Simulation summary

TiGeSi [Fdd2], +1.5% uniaxial strain along [010] by DFT (r2SCAN) -> calculated band gap 0.00 eV
SnGe7S2Se6 [Pm], -1.6% biaxial strain in the (001) plane by rev-vdW-DF2 -> longest distance from Sn to its first shell of neighbours 2.772 Å, strain normal to the (001) plane 0.611 %
VCr2AlO6 [R3] by PW91 (remark: not the ground state) -> largest spin moment on one atom 2.895 μB
VTaO<sub>5</sub> [I4mm] by DFT-PBEsol -> lattice constant a 5.078 Å, lattice constant c 9.137 Å, density 4.396 g/cm³, mean distance to the nearest neighbour 1.795 Å, shortest distance from Ta to its first shell of neighbours 1.870 Å, longest distance from Ta to its first shell of neighbours 1.917 Å
Au<sub>2</sub>Sc [P6/mmm], at 3 GPa by rSCAN -> calculated band gap 0.00 eV
SnAlCu<sub>5</sub>Ag [R3m] by PET-OMat-S (machine-learned potential) -> formation energy -0.01 eV/atom
HfNb<sub>2</sub>Si<sub>6</sub> [C222], on the lattice of Nb2VSi6 by DFT-PBEsol -> mean distance to the nearest neighbour 2.531 Å, mean distance from the Hf site to its 10 nearest neighbours 2.663 Å
MoW<sub>2</sub>Nb [P2/m], +2% biaxial strain in the (001) plane by AM05 -> density of states within about 0.2 eV of the Fermi level 0.425 states/eV per atom, mean Fermi velocity 7.663 10⁵ m/s, energy relative to the unstrained cell 17.25 meV/atom, mean in-plane stress, positive in tension 8.600 GPa
WMgCd<sub>2</sub>O<sub>6</sub> [I4/m] by LDA+U -> lowest optical phonon at the zone centre (negative if imaginary) -190.5 cm⁻¹
C14 ScFe2 [P63/mmc] by DFT (LDA) -> net magnetic moment 0.67 μB/atom; vs experiment: net moment 0.773 μB/atom (at 4 K, from magnetisation isotherms, on a powder)
ZrMoN2 [R-3m], +5.4% shear strain between [11-20] and [0001] by DFT-PBE -> density of states within about 0.2 eV of the Fermi level 0.549 states/eV per atom, mean Fermi velocity 4.707 10⁵ m/s, energy relative to the unstrained cell 19.23 meV/atom, shear stress 10.22 GPa
Cs2Ni2Si2O7 [P-31m] by DFT (r2SCAN) -> net magnetic moment 0.00 μB/atom